Simulation summary

(112) ZrTi2Sb surface (P4_2/mmc, tetragonal) | r²SCAN | workfunction: 3.50 eV
α-SrSiO3 (C2/c) | a fit to the RPA's screening (on r²SCAN's bands) | screening wave vector: 1.38 Å⁻¹
Mg2PdSn (F-43m, cubic) | r²SCAN | theoretical density: 6.11 g/cm3 | E_coh per atom: 3.00 eV per atom | DOS at E_F: 0.283 per eV per atom
Pr2C2Te (C2/c, monoclinic) | r²SCAN | formation energy: -0.90 eV per atom
FeB-type TiSi | isotropic Eliashberg theory in r²SCAN | isotropic Eliashberg T_c: 0.0 K
enargite-type Cu3PSe4 | HSE | calculated energy gap: 1.07 eV [experiment: band gap 1.35 eV (optical band gap)]
Ag2HgGeSeS3 (Pmn2_1, orthorhombic) | r²SCAN | theoretical density: 5.78 g/cm3 | ΔE vs. competing phases: 11 meV atom⁻¹ | E_coh per atom: 2.96 eV per atom
TaGa2 (Cmcm, orthorhombic) | r²SCAN | bulk modulus: 152 GPa